crystal & space group & case & functional & remark & result & experimental value \\
\hline
ScCdPt2In2 & P-4m2, no. 115 & - & DFT (PBEsol) & without LO-TO splitting & highest optical phonon frequency at Γ 222 cm-1 & - \\
MnFe2Al3 & Cmmm, no. 65 & - & r2SCAN meta-GGA & - & volume 13.1 Å3/atom & - \\
3R-WSe2 & R3m, no. 160 & - & GFN1-xTB (tight binding) & doubtful: it relaxed to a cell whose proportions differ from the given one's by over 8% & volume 18.7 Å3/atom & WSe2 (P63/mmc): volume = 20.15 Å³/atom (diffraction) \\
ordered Mg0.5Zn0.5O & P-4m2, no. 115 & - & r2SCAN meta-GGA & - & lattice parameter along the a axis 3.239 Å; lattice constant c 4.503 Å; crystallographic density D_x 4.277 g cm⁻³; mean nearest-neighbour (NN) spacing 1.967 Å; shortest Mg–neighbor distance in the first coordination shell 1.962 Å; d_max from Mg to its first coordination shell 1.962 Å & - \\
LuAlSi & Cmcm, no. 63 & - & DFT (PBEsol) & - & bulk resistivity at room temperature 15.5 μΩ-cm & - \\
Rb2CdI3Cl & Immm, no. 71 & - & r2SCAN+D3(BJ) & - & orientationally averaged effective hole mass (harmonic average) 1.371 m_0 & - \\
Fr2AgGaF6 & Fm-3m, no. 225 & under biaxial strain of -0.75% in the (111) plane & mTASK & - & calculated band gap 4.99 eV & - \\
CaLaPd & I4mm, no. 107 & - & MACE-MPA-0 (machine-learned potential) & - & Voigt–Reuss–Hill shear modulus 14.27 GPa; Hill Young's modulus E_H 37.12 GPa; elastic stiffness constant C11 63.45 GPa; elastic stiffness constant C12 19.28 GPa; elastic stiffness constant C13 19.29 GPa; elastic stiffness constant C33 42.23 GPa & - \\
TiSnS2Se2 & Pm, no. 6 & under an applied pressure of 6 GPa & HSE06+D3(BJ) & - & calculated band gap 0.00 eV & - \\
HfSnO4 & C2/c, no. 15 & under biaxial strain of +1.5% in the (100) plane & r2SCAN meta-GGA & - & low-frequency dielectric constant 21.6 & - \\
CuGa4AlTe8 & P-42m, no. 111 & - & r2SCAN meta-GGA & - & volume 30.5 Å3/atom & - \\
VAu & P4/nmm & - & HSE06 hybrid DFT & doubtful & volume 15.5 Å3/atom & - \\
La2NiZn & Fm-3m, no. 225 & - & optB88-vdW & - & volume 23.9 Å3/atom & - \\
LaFBrI & R3m, no. 160 & - & LAK & doubtful & electron effective mass 1.95 m_0 & - \\
LaVO4 & I41/a, no. 88 & under an applied pressure of 1.5 GPa & MACE-MPA-0 (machine-learned potential) & - & volume 13.7 Å3/atom & LaVO4 (P21/c) at ambient pressure: volume = 13.90 Å³/atom (293 K, diffraction) \\
Rb2TaSBr5 & I4mm, no. 107 & - & PET-OMAD-S (machine-learned potential) & - & volume 31.3 Å3/atom & - \\
PtCu2In & I-4m2, no. 119 & - & HSEsol+SOC & - & calculated band gap 0.00 eV & - \\
CO2 & C2221, no. 20 & - & DFT (PBEsol) & without LO-TO splitting & highest optical phonon frequency at Γ 1244 cm-1 & CO2 (alpha-CO2 (cubic), Pa-3): highest zone-centre phonon = 2344 cm⁻¹ (film, 65 K, infrared transmission spectroscopy) \\
LaSe2 & C2/m, no. 12 & - & r2SCAN meta-GGA & - & frequency of the lowest Γ-point optical mode (negative values denote imaginary frequencies) 56.70 cm-1 & - \\
Pd3Ge & Pm-3m & on the lattice of Pd3Sn & DFT (PBEsol) & - & calculated band gap 0.00 eV & - \\
PbGe5 & Imm2, no. 44 & - & r2SCAN meta-GGA & - & crystallographic density D_x 6.178 g cm⁻³; mean nearest-neighbour (NN) spacing 2.501 Å; lattice parameter along the a axis 4.147 Å; length of lattice vector b 12.48 Å; lattice constant c 5.923 Å; ⟨d⟩ from the Pb site to its 4 NNs 2.704 Å & - \\
CaLa2Ir & R-3m & - & HSE06 hybrid DFT & - & DOS near E_F (about ±0.2 eV) 0.729 states/eV per atom; average v_F 3.841 10⁵ m/s; Voigt–Reuss–Hill shear modulus 11.34 GPa; Hill Young's modulus E_H 29.58 GPa; elastic stiffness constant C11 57.21 GPa; elastic stiffness constant C12 20.50 GPa & - \\
SrPdP & I41md, no. 109 & -1.5% uniaxial strain parallel to [100] & PBEsol+DMFT & - & largest persistent d-electron local moment in the paramagnet 0.031 Bohr magnetons; largest instantaneous d-shell magnetic moment 0.670 Bohr magnetons; quasi-particle mass in units of the bare band mass 1.018 & - \\
InAl3N3As & Pm & at 4 GPa & DFT (PBEsol) & - & frequency of the lowest Γ-point optical mode (negative values denote imaginary frequencies) 73.62 cm-1 & - \\